Computed values

compound & symmetry & theory & remark & result & lab value \\
\hline
orthorhombic perovskite ZrSrO3 & Pnma & DFT (r2SCAN) & - & gap slope with pressure 17.7 meV/GPa; calculated gap slope with log volume -2.83 eV; calculated least direct gap slope with log volume -3.22 eV; hydrostatic bulk modulus 160 GPa & bulk modulus 157 GPa (powder, quoted from McKnight et al. and Knight and Bull) \\
CuF2·2H2O & C2/m & r2SCAN+rVV10 & - & gap slope with pressure -52.3 meV/GPa; calculated gap slope with log volume 1.73 eV; calculated least direct gap slope with log volume 1.11 eV; log moment slope with log volume 0.07; hydrostatic bulk modulus 33.1 GPa & - \\
TiMg3BaN4 & Cm & DFT (r2SCAN) & - & gap slope with pressure 8.5 meV/GPa; calculated gap slope with log volume -0.96 eV; calculated least direct gap slope with log volume -0.81 eV; hydrostatic bulk modulus 112 GPa & - \\
Co3(C4O4)2(OH)2 & C2/m & DFT (r2SCAN) & - & gap slope with pressure 8.8 meV/GPa; calculated gap slope with log volume -0.34 eV; calculated least direct gap slope with log volume 0.06 eV; log moment slope with log volume 0.00; hydrostatic bulk modulus 39.1 GPa & - \\
C14H14CdN2O5S2 & C2/c & r2SCAN+rVV10 & - & gap slope with pressure -67.9 meV/GPa; calculated gap slope with log volume 1.21 eV; calculated least direct gap slope with log volume 1.24 eV; hydrostatic bulk modulus 17.8 GPa & - \\
Au2BaO4 & I41/a & DFT (r2SCAN) & - & gap slope with pressure 13.4 meV/GPa; calculated gap slope with log volume -1.32 eV; calculated least direct gap slope with log volume -1.90 eV; hydrostatic bulk modulus 98.2 GPa & - \\
Cd3SiO5 & P4/nmm & DFT (r2SCAN) & - & gap slope with pressure 20.0 meV/GPa; calculated gap slope with log volume -2.79 eV; calculated least direct gap slope with log volume -2.79 eV; hydrostatic bulk modulus 139 GPa & - \\
HfAgSi2O7 & C2 & DFT (r2SCAN) & - & gap slope with pressure 12.3 meV/GPa; calculated gap slope with log volume -1.95 eV; calculated least direct gap slope with log volume -1.82 eV; log moment slope with log volume -0.13; hydrostatic bulk modulus 159 GPa & - \\
Ba2Ge5N8 & Pmn21 & DFT (r2SCAN) & - & gap slope with pressure 55.1 meV/GPa; calculated gap slope with log volume -7.34 eV; calculated least direct gap slope with log volume -7.30 eV; hydrostatic bulk modulus 133 GPa & - \\
C10H10F2S2 & P-1 & r2SCAN+rVV10 & - & gap slope with pressure -108 meV/GPa; calculated gap slope with log volume 1.28 eV; calculated least direct gap slope with log volume 1.32 eV; hydrostatic bulk modulus 11.9 GPa & - \\
AlCoDy3S7 & P63 & DFT (r2SCAN) & 4f levels left out; 4f moments left out & gap slope with pressure -49.9 meV/GPa; calculated gap slope with log volume 3.40 eV; calculated least direct gap slope with log volume 3.35 eV; log moment slope with log volume -0.01; hydrostatic bulk modulus 68.2 GPa & - \\
V4Al2O9 & C2/c & r2SCAN+U & - & gap slope with pressure -6.8 meV/GPa; calculated gap slope with log volume 1.58 eV; calculated least direct gap slope with log volume 1.62 eV; log moment slope with log volume 0.22; hydrostatic bulk modulus 232 GPa & - \\
Ba4Sb2SiS11 & Cmc21 & r2SCAN+rVV10 & - & gap slope with pressure -27.1 meV/GPa; calculated gap slope with log volume 1.02 eV; calculated least direct gap slope with log volume 1.14 eV; hydrostatic bulk modulus 37.5 GPa & - \\
InCsP2O7 & P21/c & DFT (r2SCAN) & - & gap slope with pressure 92.8 meV/GPa; calculated gap slope with log volume -5.12 eV; hydrostatic bulk modulus 55.1 GPa & - \\
ZnRb2Si2O6 & C2221 & DFT (r2SCAN) & - & gap slope with pressure 90.1 meV/GPa; calculated gap slope with log volume -4.93 eV; calculated least direct gap slope with log volume -4.24 eV; hydrostatic bulk modulus 54.7 GPa & - \\
In2ScYO6 & R3 & DFT (r2SCAN) & - & gap slope with pressure 38.7 meV/GPa; calculated gap slope with log volume -6.45 eV; calculated least direct gap slope with log volume -6.58 eV; hydrostatic bulk modulus 167 GPa & - \\
BaSrAg2As2 & P-3m1 & r2SCAN+rVV10 & - & gap slope with pressure 66.8 meV/GPa; calculated gap slope with log volume -3.54 eV; calculated least direct gap slope with log volume -3.54 eV; hydrostatic bulk modulus 53.0 GPa & - \\
GaCoCuF6 & P-31c & r2SCAN+U & - & gap slope with pressure -26.8 meV/GPa; calculated gap slope with log volume 1.63 eV; calculated least direct gap slope with log volume 1.63 eV; log moment slope with log volume 0.02; hydrostatic bulk modulus 61.0 GPa & - \\
lithium gallosilicate bromide sodalite (Ga3Li4Si3O12Br) & - & DFT (r2SCAN) & - & gap slope with pressure 74.3 meV/GPa; calculated gap slope with log volume -4.39 eV; calculated least direct gap slope with log volume -4.51 eV; hydrostatic bulk modulus 59.2 GPa & - \\
KBS4O14 & Cc & DFT (r2SCAN) & - & gap slope with pressure 53.9 meV/GPa; calculated gap slope with log volume -0.66 eV; calculated least direct gap slope with log volume -0.73 eV; hydrostatic bulk modulus 12.3 GPa & - \\
FeNd3O6 & Cmc21 & r2SCAN+U & 4f levels left out; 4f moments left out & gap slope with pressure -5.8 meV/GPa; calculated gap slope with log volume 0.78 eV; calculated least direct gap slope with log volume 0.51 eV; log moment slope with log volume 0.02; hydrostatic bulk modulus 135 GPa & - \\
CaBa2S3 & Immm & r2SCAN+rVV10 & - & gap slope with pressure -37.4 meV/GPa; calculated gap slope with log volume 1.86 eV; calculated least direct gap slope with log volume 2.86 eV; hydrostatic bulk modulus 49.7 GPa & - \\
C5H13Cl3N2Zn & P21 & r2SCAN+rVV10 & - & gap slope with pressure 110 meV/GPa; calculated gap slope with log volume -1.61 eV; calculated least direct gap slope with log volume -1.76 eV; hydrostatic bulk modulus 14.7 GPa & - \\
V2O3F3 & P1 & r2SCAN+U & - & gap slope with pressure -11.8 meV/GPa; calculated gap slope with log volume 0.32 eV; calculated least direct gap slope with log volume 0.16 eV; log moment slope with log volume 0.16; hydrostatic bulk modulus 26.9 GPa & - \\